* tetragonal W<sub>2</sub>Pt<sub>3</sub> (I4/mmm, No. 139): PBEsol+SOC density of states N(E) averaged over approximately E<sub>F</sub> ± 0.2 eV 0.751 states/eV per atom
* Sn3SeS5 (P3m1), +1.5% biaxial strain in the (0001) plane, other dimensions held: LDA theoretical direct band gap 0.998 eV
* L10 FePt (P4/mmm, No. 123), at p = 6 GPa: MACE-MPA-0 (machine-learned potential) lowest zone-center optical phonon frequency (negative if imaginary) 164.9 cm⁻¹
* monoclinic ordered HfSe<sub>1.75</sub>S<sub>0.25</sub> (Cm, No. 8): r2SCAN+rVV10 crystallographic density D<sub>x</sub> 7.123 g/cm^3, mean nearest-neighbour distance 2.636 Å, unit-cell edge length a 25.84 Å, b 3.739 Å, unit-cell edge length c 6.471 Å, lattice parameter β (conventional cell) 104.5 deg
* monoclinic LiO (C2/m, No. 12), ε_[010] = -1.2%, uniaxial: r²SCAN volume 9 Å3/atom [measured: unstrained LiO (P63/mmc): volume 8.47 Å³/atom (diffraction)]
* tetragonal Na<sub>2</sub>BaSrBi<sub>2</sub> (P-4m2, No. 115): PBEsol (remark: doubtful) ε<sub>s</sub> 11
* orthorhombic K<sub>2</sub>TaNbO<sub>6</sub> (Imm2, No. 44), (010) plane strained biaxially by -2%: HSE06 (remark: doubtful: the cell's symmetry or starting geometry may have kept it from a lower structure) theoretical bandgap 3.2 eV [measured: unstrained KTa0.5Nb0.5O3 (alloy): band gap 3.6 eV]
* orthorhombic LaYCu<sub>2</sub>In<sub>6</sub> (Amm2, No. 38): r²SCAN volume 23 Å3/atom
* tetragonal Y<sub>3</sub>HfZn<sub>4</sub> (P4/mmm, No. 123): r²SCAN phonon-limited basal-plane resistivity at 300 K 52.78 μΩ·cm, phonon-induced electrical resistivity in the c direction at 300 K 130.3 μΩ·cm, electron-phonon coupling constant λ 0.500, mean free path l<sub>e</sub> of conduction electrons at 300 K 2.698 nm
* Mg3Zn2O5 (C2/m): HSE06 lowest zone-center optical phonon frequency (negative if imaginary) 139.9 cm⁻¹
* 3R-InSe, (0001) plane strained biaxially by +2.4%: rev-vdW-DF2 lowest zone-center optical phonon frequency (negative if imaginary) 37.89 cm⁻¹
* tetragonal CdMg<sub>4</sub>S<sub>4</sub>Se (I-4m2, No. 119), (110) plane strained biaxially by -4.5%: r²SCAN ε<sub>s</sub> 7